DFT results

| Formula | Space group | System | Functional | Remark | Result | lab value |
|---|---|---|---|---|---|---|
| LiVTe2 | C2/m | - | r2SCAN+rVV10 | - | site magnetic moment (max.) 2.12 μ_B; Js 0.26 T; modulus of the electron spin polarization P(EF) 81 %; ferromagnetic stabilization energy relative to the lowest competing magnetic order 8 meV per magnetic atom | - |
| SrVO3 | P4/mbm | - | r2SCAN+U | - | cell volume per atom 11.5 A^3/atom | SrVO3 (Pm-3m): volume 11.33 Å³/atom (diffraction) |
| PF5 | P63/mmc | - | an optimally tuned hybrid (PBE-based) | - | computed band gap indirectness (E_dir − Eg) from the optimally tuned hybrid 0.00 eV; tuned short-range Hartree–Fock exchange fraction 56.1 %; ⟨r²⟩ − ⟨r⟩² of the Wannier function used for tuning 2.95 Å² | - |
| As2TeSe2 | C2/m | - | the RPA on formation and cohesion (on r2SCAN's orbitals) | from grey As | formation energy in the random phase approximation -0.08 eV per atom | - |
| BaAuO2 | C2/m | - | HSE06 | - | cell volume per atom 18.0 A^3/atom | - |
| Cu2MoO4 | Fddd | - | r2SCAN+U | - | net magnetic moment μ 0.00 Bohr magnetons per atom | - |
| MgPt2Ge | Cmcm | - | r2SCAN+rVV10 | - | computed band gap 0.00 eV | - |
| CaCo5P3 | Cmcm | - | r²SCAN | - | net magnetic moment μ 0.00 Bohr magnetons per atom | - |
| CuP4S3Br | P-1 | - | r2SCAN+rVV10 | - | cell volume per atom 23.4 A^3/atom | - |
| Tl2HgSnSe4 (310) | I-42m | - | r²SCAN | - | surface energy σ 0.23 J/m² | - |
| AgSnF6 | P-1 | double counting: following, bands: r2scan, kelvin: 600 | r2SCAN+DMFT at 600 K with no U on the anions, paramagnetic | - | DMFT spectral gap in the paramagnetic state 2.2 eV; largest screened local moment along one axis from paramagnetic DMFT 0.76 μ_B; largest single-axis instantaneous local moment from dynamical mean-field theory 0.88 μ_B | - |
| Co3Ni | Pm-3m | - | r2SCAN+rVV10 | - | compression modulus 222 GPa | - |
| NbVSnC | P-3m1 | - | r²SCAN | the magnetic order is undecided | site magnetic moment (max.) 0.36 μ_B; Js 0.00 T; modulus of the electron spin polarization P(EF) 0.00 %; ferromagnetic stabilization energy relative to the lowest competing magnetic order -1 meV per magnetic atom | - |
| Mo2Co21B6 | Fm-3m | - | r²SCAN | - | compression modulus 244 GPa | - |
| Sr2CaTi3O9 | P4/mmm | - | DD-r2SCANH with spin-orbit coupling | - | computed band gap 3.76 eV | - |
| Ba8Sb4O17 | Cm | - | r²SCAN | - | heat of formation -2.44 eV per atom | - |